Crystal & Symmetry & System & Functional & Cell volume per atom [Å³/atom] & measured \\
\hline
powellite (calcium molybdenum oxide) & - & - & SevenNet-0 (machine-learned potential) & 14 & volume = 12.99 Å³/atom (298 K, diffraction) \\
Zr3NbIn2C2 & P3m1 & - & DFT-r2SCAN & 18 & - \\
ordered MnS₀.₇₅Se₀.₂₅ & P3m1 & - & DFT-PBEsol & 22 & - \\
Fe₃Ni₅ & P4/mmm & at 3 GPa & EAM (force field) & 10 & - \\
MgSnGeO₅ & C2/c & - & SevenNet-l3i5 (machine-learned potential) & 12 & - \\
AuTlTe₂ & I4̄2d & - & DFT-r2SCAN & 35 & - \\
BaLa₂Nb₂O₉ & I4/mmm & - & DFT-PBEsol & 14 & - \\
MgPb3Sn2Se6 & P3m1 & -1% uniaxial strain along [11-20] & DFT (LDA) & 25 & - \\
FeMg₂Al₃Ga₃ & P6̄2m & - & MACE-MPA-0 (machine-learned potential) & 17 & - \\
MgCdTe2 & P1 & Cm order with 58% unlike pairs & DFT-PBEsol & 34 & - \\
HfZrPdS₆ & P1 & - & HSE06+D3 & 21 & - \\
Fr2AgCl6 & Fm-3m & at 3 GPa & DFT-PBEsol & 26 & - \\
MnCu4Al5 & P4/mmm & -0.75% biaxial strain in the (100) plane & DFT-PBEsol & 13 & - \\
Ru₄Cu & Immm & - & DFT-PBEsol & 13 & - \\
MgCd3SSe3 & P3m1 & -3% biaxial strain in the (0001) plane & SevenNet-0 (machine-learned potential) & 27 & - \\
BaGeS₂O₈ & R3̄m & - & MACE-MPA-0 (machine-learned potential) & 14 & - \\
Sc₃GaSe₃S₃ & R3 & - & DFT-r2SCAN & 22 & - \\
gamma-titanium monoaluminide & P4/mmm & - & DFT-PBEsol & 16 & - \\
Sr₈AuN₄ & R3̄m & - & MACE-MPA-0 (machine-learned potential) & 29 & - \\
Rh₅PtNi₄ & P3m1 & - & SevenNet-0 (machine-learned potential) & 13 & - \\
HfZr₂N & Cmmm & - & mBEEF & 18 & - \\
Mg₂SnSiN₄ & I4̄ & - & DFT-r2SCAN & 12 & - \\
Ti₆NbAl₅ & Cmmm & ε_biax = +0.8% in the (010) plane & DFT-r2SCAN & 16 & - \\
PbSn₂Se₃ & Immm & ε_biax = +0.75% in the (001) plane & DFT-PBEsol & 27 & - \\